DFT results

- willemite-II trisilicon tetranitride, -3% isotropic strain within the (111) plane: DFT (PBE) calculated Eg 3.98 eV [measured: unstrained Si3N4 (amorphous): band gap 5.0 eV (stoichiometric)]
- ordered Si2.5Ge0.5N4 (space group Pm): HSE06+D3(BJ) calculated Eg 5.48 eV
- GeO5W (space group Pmc21), lattice parameters set to SnWO5 values: DFT (PBEsol) calculated Eg 0.21 eV
- SSeW (space group P-3m1): SCAN calculated Eg 0.86 eV [measured: SSeW (P3m1): optical gap 1.9 eV (film, 1 layer, 0 K, photoluminescence)]
- zinc-blende ZnS (space group F-43m), -2.4% isotropic strain within the (001) plane: HSE06 hybrid DFT calculated Eg 3.49 eV [measured: unstrained ZnS (F-43m): band gap 3.7 eV (295 K, optical transmission)]
- 3C-SiC (space group F-43m), -0.5% biaxial strain in the (001) plane: GLLB-SC calculated Eg 2.44 eV [measured: unstrained SiC (beta, F-43m): band gap 2.4 eV]
- O6Pb2SnZr (space group Fm-3m), under 5 GPa: DFT (PBEsol) calculated Eg 2.46 eV
- diamond (carbon): r2SCAN meta-GGA calculated Eg 4.33 eV [measured: band gap 5.47 eV (diamond II)]
- Mg2SiO4 (space group I4/mmm), at 10 GPa: HSE06@PBE calculated Eg 5.68 eV [measured: Mg2SiO4 (forsterite, Pnma) at ambient pressure: optical gap 7.5 eV (single crystal, onset of absorption, possibly excitonic, band gap may be higher, optical transmission)]
- BiSe2 (bismuth diselenide) (space group C2/m): PBEsol+D3 calculated Eg 0.64 eV
- ordered GeS0.25Se0.25Te0.5 (space group Pm), -2.4% isotropic strain within the (001) plane: rev-vdW-DF2 calculated Eg 0.00 eV
- Ge11Si (space group P3m1): HSE06 hybrid DFT (remark: doubtful: the step to a band edge, which was taken from another method's bands, may not hold here) calculated Eg 0.19 eV
- hexagonal boron nitride, uniaxial strain ∥ [11-20]: -2%: rev-vdW-DF2 calculated Eg 3.53 eV [measured: unstrained BN (hexagonal, P63/mmc): band gap 5.96 eV (quasi-direct)]
- PbS4Si (space group I-4), under 6 GPa: rev-vdW-DF2 calculated Eg 0.23 eV
- ordered In0.5Al0.5Sb (space group R3m), under 8 GPa: HSE06@PBE calculated Eg 1.27 eV
- AlPt3 (space group Pm-3m), lattice parameters set to MnPt3 values: DFT (PBEsol) calculated Eg 0.00 eV
- AgCrTe2 (space group P-3m1): AM05 calculated Eg 0.00 eV
- calcite-type aluminium orthoborate (space group R-3c), -3% isotropic strain within the (0001) plane: vdW-DF-C09 calculated Eg 5.83 eV
- PbPt6Sb (space group P4/mmm): RPBE+SOC calculated Eg 0.00 eV
- ordered Ge0.75Si0.25 (space group P3m1), (0001) plane strained biaxially by +1.5%, remaining dimensions unchanged: PBE0 calculated Eg 1.29 eV
- CuSn2ZnO4 (space group P4mm), at 2 GPa: r2SCAN+rVV10 calculated Eg 0.00 eV
- cubic strontium zirconium trioxide: HSE06 hybrid DFT calculated Eg 4.75 eV
- AuIn (space group Fm-3m): r2SCAN meta-GGA calculated Eg 0.00 eV [measured: AuIn (phase not stated): band gap 0 eV (a metal, no gap)]
- Ca3WO6 (space group R-3), at 16 GPa: DFT (PBEsol) calculated Eg 3.53 eV [measured: Ca3WO6 (P21/c) at ambient pressure: band gap 3.6 eV (powder, diffuse reflectance)]